DFT results

Compound & Symmetry & System & Functional & Remark & Result & experimental value \\
\hline
orthorhombic HfTe$_5$ (041) & Cmcm & - & r2SCAN+rVV10 & - & surface energy 0.23 J/m² & - \\
wolframite-type ZnWO$_4$ & - & - & r2SCAN+U & - & magnetic moment 0.00 μB per atom & - \\
tetragonal AgCuCdSiS$_4$ & I$\bar{4}$ & - & HSE06 with spin-orbit coupling & - & theoretical band gap 2.10 eV & - \\
NbAs & I41md & (105) surface & r2SCAN+rVV10 & - & surface energy 2.27 J/m² & - \\
orthorhombic Pd$_2$Te (010) & Pnma & - & r2SCAN+rVV10 & - & surface energy 0.54 J/m² & - \\
monoclinic Fe$_7$Ni$_3$ & C2/m & interstitial oxygen & r2SCAN & - & binding energy of one added O atom 0.89 eV; volume that one added O atom takes up 10.8 Å³; change of the cell's net moment with one O atom added 0.22 μB & - \\
monoclinic Mg$_7$Zn$_{16}$BeS$_{24}$ (10$\bar{1}$) & Pm & - & r2SCAN & - & surface energy 0.53 J/m² & - \\
cubic Ni$_7$Ru & Fm$\bar{3}$m & - & r2SCAN & - & formation energy 0.07 eV per atom & - \\
anatase-type ZrO$_2$ & - & - & r2SCAN & - & depth of the self-trapped hole's level 1.86 eV; hole self-trapping energy 0.668 eV & - \\
monoclinic Cu$_3$Ga$_3$Te$_4$Se$_2$ (11$\bar{1}$) & C2 & - & r2SCAN & - & surface energy 0.37 J/m² & - \\
Ta2Pd9Ag & P4/mmm & (001) surface & r2SCAN & - & surface energy 1.47 J/m² & - \\
tetragonal Ag$_{32}$Zr$_7$SiSe$_{32}$ & I$\bar{4}$2m & - & HSEsol & - & density 6.06 g/cm³; energy above competing phases 46 meV/atom & - \\
perovskite CdVO$_3$ & - & - & r2SCAN & the magnetic order is undecided & largest atomic moment 0.83 μB; magnetisation 0.22 T; size of the spin polarisation at Fermi level 100 %; lead of parallel spins over the best other order 2 meV per magnetic atom & - \\
La8MgAl7O24 & Pm-3m & - & r2SCAN & - & density 6.44 g/cm³; energy above competing phases 31 meV/atom; cohesive energy 6.68 eV/atom; states at Fermi level 0.35 per eV per atom & - \\
monoclinic Sc$_2$V$_3$O$_8$ (111) & C2/m & - & r2SCAN & - & surface energy 1.29 J/m² & - \\
triclinic BaGa$_2$GeS$_6$ (101) & P1 & - & r2SCAN & perhaps lowered by a distortion & surface energy 0.47 J/m² & - \\
orthorhombic MgCd$_2$Te$_2$S (010) & Imm2 & - & r2SCAN+rVV10 & - & surface energy 0.45 J/m² & - \\
orthorhombic ZrTi$_2$Co & Cmcm & - & r2SCAN & - & density 6.09 g/cm³; energy above competing phases 45 meV/atom; cohesive energy 5.10 eV/atom; states at Fermi level 0.90 per eV per atom & - \\
BeGeN2 & Pna21 & - & r2SCAN+rVV10 & - & volume 9.2 Å³ per atom & - \\
hexagonal MgZr$_5$In$_3$ & P6$_3$/mcm & - & r2SCAN & - & formation energy -0.34 eV per atom & - \\
tetragonal AgAu$_5$Al (100) & P4/mmm & - & r2SCAN & - & surface energy 1.00 J/m² & - \\
MgSn2O3 & Pnma & - & HSEsol & - & formation energy -1.74 eV per atom & - \\
tetragonal Ti$_4$NbNi$_4$P$_4$ & I4/m & - & r2SCAN & - & formation energy -1.07 eV per atom & - \\
Ag2HfBr6 & R-3 & (10-17) surface & r2SCAN+D4 & - & surface energy 0.13 J/m² & - \\
L21 Fe$_2$MnGe & - & - & r2SCAN & - & largest atomic moment 2.97 μB; magnetisation 0.00 T; size of the spin polarisation at Fermi level 0.00 %; lead of parallel spins over the best other order -109 meV per magnetic atom & Fe2MnGe (hexagonal DO19, P63/mmc): saturation moment per atom = 1.212 μB (5 K, vibrating sample magnetometry) \\
monoclinic AgHgS & C2/m & - & r2SCAN & - & volume 24.2 Å³ per atom & - \\
Sr2ZnS3 & Pnma & Au on Zn's site & the study of a defect in HSE06 (with r2SCAN's lattice and size correction) & - & defect's donor level by HSE06, below the conduction-band bottom 3.09 eV; defect's acceptor level by HSE06, above the valence-band top 0.77 eV; defect's deepest level by HSE06, from the nearer band edge 0.77 eV & - \\
hexagonal Zr$_5$Sn$_3$ & P6$_3$/mcm & - & r2SCAN+rVV10 & - & volume 22.6 Å³ per atom & - \\
cubic Ta$_3$Ga$_2$N & P4$_1$32 & - & r2SCAN & - & shear modulus 113 GPa; Young's modulus 291 GPa & - \\
cubic ZnMn$_2$Se$_4$ & Fd$\bar{3}$m & - & r2SCAN & - & elongation of the equilibrium shape 1; flatness of the equilibrium shape 1; mean surface energy of the equilibrium shape 0.471 J/m²; formation energy of a 5 nm particle -0.689 eV per atom; sphericity of the equilibrium shape 0.96 & - \\
trigonal Pr$_2$CuGa$_3$ (0001) & P3m1 & - & r2SCAN & - & surface energy 1.21 J/m² & - \\
Li9SrPd3 & C2/m & - & r2SCAN+rVV10 & - & shear modulus 14 GPa; Young's modulus 38 GPa & - \\